Calculated properties

In4Al3As6Sb in Cm | HISS | computed widest band gap in the vicinity of the Fermi level: 1.163 eV | computed E_LUMO − E_HOMO: 1.163 eV
RbLiSiF6 in P312, neutral O interstitial, 27-atom cell | PBEsol | computed widest band gap in the vicinity of the Fermi level: 3.490 eV | computed E_LUMO − E_HOMO: 3.490 eV
monoclinic Zn2Sn2PSb3 in C2 | HSE06 | computed widest band gap in the vicinity of the Fermi level: 0.602 eV | computed E_LUMO − E_HOMO: 0.602 eV
rhombohedral Ga3Al5P4As4 in R3m, V_As[0] (next to 1 Al and 3 Ga), supercell of 48 atoms | HSE06 (remark: doubtful) | computed widest band gap in the vicinity of the Fermi level: 0.616 eV | net magnetic moment of the simulation cell (spin only): 0.500 μ_B | maximum site-projected spin moment: 0.063 μ_B
rhombohedral CuHfNS in R-3m | PBEsol | computed widest band gap in the vicinity of the Fermi level: 0.837 eV | computed E_LUMO − E_HOMO: 0.837 eV
monoclinic BaNpP2O8 in C2/c, V_O[0] (site 3 of 4), supercell of 48 atoms | HSE06 | computed widest band gap in the vicinity of the Fermi level: 2.833 eV | computed E_LUMO − E_HOMO: 2.833 eV | net magnetic moment of the simulation cell (spin only): 12 μ_B | maximum site-projected spin moment: 3.039 μ_B
β′-MoO3, Zr_Mo (site 2 of 2), site fraction 1/8 | HISS (remark: doubtful) | computed widest band gap in the vicinity of the Fermi level: 2.750 eV; vs measured: undoped MoO3 (orthorhombic, Pnma): band gap 3.03 eV (powder, UV-vis diffuse reflectance)
Ge | GW (G0W0 from r2SCAN) (remark: doubtful: the k-points may have missed a band edge, or a crossing of bands) | computed widest band gap in the vicinity of the Fermi level: 1.028 eV | computed E_LUMO − E_HOMO: 1.028 eV
CsCuS4 in P212121, Sb substituting for S (next to 1 Cu and 1 S), 1 in 32 | HSE06 (remark: doubtful) | computed widest band gap in the vicinity of the Fermi level: 1.422 eV
tetragonal GaAl3N4 in I-42m, O_N, site fraction 1/20 | PBEsol | computed widest band gap in the vicinity of the Fermi level: 3.134 eV | computed E_LUMO − E_HOMO: 0.000 eV; vs measured: Al0.75Ga0.25N (alloy, wurtzite, P63mc): band gap 5.25 eV (film, 300 K, deep-UV photoluminescence)
tetragonal BeTe in P4_2/mnm | DD-RSH-CAM+SOC | computed widest band gap in the vicinity of the Fermi level: 2.599 eV | computed E_LUMO − E_HOMO: 2.599 eV; vs measured: BeTe (F-43m): band gap 2.8 eV
CdTlN3O6 in R3, Se substituting for O (site 1 of 2), 16.7% Se | HSE06 | computed widest band gap in the vicinity of the Fermi level: 2.370 eV | computed E_LUMO − E_HOMO: 2.370 eV
rhombohedral MgCdS2 in R3m, Mg_i[0], supercell of 32 atoms | DD-PBE0 | computed widest band gap in the vicinity of the Fermi level: 1.516 eV | computed E_LUMO − E_HOMO: 1.319 eV
wurtzite CdSe in P63mc, Ti substituting for Cd, 25% Ti | HSE06 | computed widest band gap in the vicinity of the Fermi level: 1.089 eV | computed E_LUMO − E_HOMO: 0.525 eV | net magnetic moment of the simulation cell (spin only): 2 μ_B | maximum site-projected spin moment: 1.639 μ_B; vs measured: undoped CdSe (hexagonal, P63mc): band gap 1.7 eV
monoclinic Al2O3 in Pm | HSE06 | computed widest band gap in the vicinity of the Fermi level: 6.273 eV | computed E_LUMO − E_HOMO: 6.273 eV; vs measured: Al2O3 (phase not stated): band gap 8.8 eV (direct)
triclinic Zn4STe3 in P1, V_S[0], supercell of 32 atoms | PBEsol | computed widest band gap in the vicinity of the Fermi level: 1.357 eV | computed E_LUMO − E_HOMO: 1.357 eV
monoclinic CaAl2O4 in P2_1/m, H_O (site 3 of 4), with 12.5% hydrogen | DD-RSH-CAM | computed widest band gap in the vicinity of the Fermi level: 5.902 eV | net magnetic moment of the simulation cell (spin only): 1 μ_B | maximum site-projected spin moment: 0.115 μ_B
monoclinic ZnN4H8Cl2 in C2/m | HSE06 | computed widest band gap in the vicinity of the Fermi level: 6.239 eV | computed E_LUMO − E_HOMO: 6.239 eV
trigonal Zn6SSe2Te3 in P3m1, As_Se (site 2 of 2), with 16.7% arsenic | TM | computed widest band gap in the vicinity of the Fermi level: 0.753 eV | computed E_LUMO − E_HOMO: 0.000 eV
trigonal Ge2As2Te5 in P-3m1, Re_Te (next to 3 As), site fraction 1/20 | r2SCAN-L | computed widest band gap in the vicinity of the Fermi level: 0.475 eV | computed E_LUMO − E_HOMO: 0.000 eV
monoclinic Bi2InSe4I in C2/m | GW (G0W0 from HSE06) | computed widest band gap in the vicinity of the Fermi level: 2.102 eV | computed E_LUMO − E_HOMO: 2.102 eV
trigonal Rb2LiAlH6 in P-3m1, V_Li[0], supercell of 60 atoms | HSE06 | computed widest band gap in the vicinity of the Fermi level: 3.257 eV | computed E_LUMO − E_HOMO: 0.000 eV | net magnetic moment of the simulation cell (spin only): 1 μ_B | maximum site-projected spin moment: 0.039 μ_B
orthorhombic BaMgF4 in Cmcm, Au_Mg, site fraction 1/4 | mBJ (remark: doubtful) | computed widest band gap in the vicinity of the Fermi level: 3.230 eV; vs measured: undoped BaMgF4 (Cmc21): optical gap 9.5 eV (absorption onset from transmission and excitation spectra)
TlGaF6 in R-3, neutral Ga vacancy, 32-atom cell | r2SCAN+rVV10 | computed widest band gap in the vicinity of the Fermi level: 1.546 eV | computed E_LUMO − E_HOMO: 1.546 eV